First-principles data

AgCd₂AlSe₄ (Pmn2₁) by DFT (r2SCAN) -> G 16 GPa, E-modulus 44 GPa
Cs₃ReO₄ (I-42m) by DFT (r2SCAN) -> V_zz(O) 7.08 10²¹ V/m², field-gradient asymmetry (V_xx − V_yy)/V_zz at the O nucleus 0.04, C_Q(¹⁷O) 4.38 MHz
ordered Hg₀.₅Cd₀.₂₅Zn₀.₂₅S (I-42m) by DFT (r2SCAN) -> atomic volume 24.0 Å^3/atom
zinc peroxide (Pa-3) by Boltzmann equation in r2SCAN -> proportion of κ_L due to wave-like phonon tunnelling at 300 K (Boltzmann equation, r2SCAN) 3.50 %, κ_L anisotropy (max/min) at 300 K from the r²SCAN phonon BTE 1.00, lowest principal lattice thermal conductivity at 300 K from the phonon Boltzmann equation with r2SCAN force constants 12.86 W m⁻¹ K⁻¹, average phonon broadening relative to mode frequency at 300 K from the BTE with the r2SCAN functional 2.35 %, average lattice thermal conductivity at 300 K (r2SCAN) 12.9 W m⁻¹ K⁻¹
monoclinic Ba₂BiTaO₆ by r2SCAN0 -> atomic volume 15.5 Å^3/atom
Pd₆Ag₃Ge (P2₁/m), (31-1) slab by DFT (r2SCAN) -> E_surf 1.23 J m-2
AgCuHgSnTe₄ (I-4), (112) slab by DFT (r2SCAN) -> E_surf 0.32 J m-2
MgZr3Tc2 (P4/mmm) by DFT (r2SCAN) -> compression modulus 101 GPa
CeIr₂Ge₂ (P4/nmm) by DFT (r2SCAN) -> compression modulus 159 GPa
Ta₅SeS (I4mm), (001) slab by r2SCAN+rVV10 -> E_surf 0.32 J m-2
SrTiN2 (P4/nmm) by PBEsol, with the gap widened to HSE06's -> electronic part of the relative permittivity after widening the bandgap to that of HSE06 7.1, static permittivity ε_s (HSE06-corrected band gap) 32.5
tantalum monoxide (Pm-3m) by DFT (r2SCAN) -> atomic volume 12.4 Å^3/atom; vs lab value: TaO (Fm-3m): volume = 10.81 Å³/atom (diffraction)
Y₄HgTe₃ (R-3m) by r2SCAN+rVV10 -> E_form -1.31 eV/atom
Zr2(PO4)2(SeO4) (Pc) by hybrid DFT (HSE06) -> theoretical energy band gap 5.49 eV
yttrium nickel borocarbide (I4/mmm), wavelength: 633, thickness: 10 by PBEsol, for the best-conducting or the mean polarisation (remark: above a zero of ε1 at 2.30 eV that is too damped to count) -> E_pl of the lowest plasmon mode (best-conducting or average polarization) 15.42 eV
Hf5TaC6 (C2/m) by phonons alone in PBEsol, at 300 K -> electronic mean free path ℓ at T = 300 K 13.3 nm
ScNbPd₂Sn₂ (R3m) by DFT (r2SCAN) -> theoretical energy band gap 0.55 eV
Sr₃Ga₂As₄ (C2/c), temperature: 600, carriers: holes, doping: 19 by AMSET, without screening, in r2SCAN with spin-orbit coupling -> hole mobility at 600 K (AMSET) 28 cm²/Vs, AMSET-predicted Seebeck coefficient α at n_h = 10¹⁹ cm⁻³ and T = 600 K 268 μV K⁻¹, AMSET-calculated p-type power factor maximized over carrier concentration at 600 K 3.9 μW/(cm K²)
GaAsO4 (C2221) by r2SCANh -> optical dielectric constant 2.64, wavenumber of the lowest optical phonon at the Γ point 66 cm^-1, ω_max(Γ) with LO–TO splitting 993 cm^-1
Sc₆O₅ (C2/m) by DFT (r2SCAN) -> G 84 GPa, E-modulus 216 GPa
ordered ZnSe₀.₂₅S₀.₇₅ (Pmn2₁) by DFT (r2SCAN) -> compression modulus 75 GPa
Rb2S3 (Cmc21), (111) surface by r2SCAN+rVV10 -> E_surf 0.30 J m-2
Ca₃AlN₃ (P2₁/c) by DFT (r2SCAN) -> Debye average elastic wave velocity (v_m) 4.60 km s⁻¹, maximum sound velocity over all directions 8.05 km s⁻¹, lowest elastic wave velocity along any direction 3.30 km s⁻¹, longitudinal acoustic impedance of the polycrystalline aggregate 23.2 MRayl, minimum lattice thermal conductivity at 300 K (Cahill model) 1.19 W m⁻¹ K⁻¹
Cu2ZnSiSe2S2 (Pc), temperature: 600, bands: hse06, carriers: holes, doping: 19 by perturbation theory (r2SCAN) -> high-frequency dielectric constant ε_∞ used in the AMSET calculation 7.3